Computed values

Crystal & Symmetry & Functional & Mean atomic volume [Å^3/atom] & measured \\
\hline
tetragonal LaOCl & P4/nmm & r2SCAN+D4 & 19.4 & volume 19.46 Å³/atom (diffraction) \\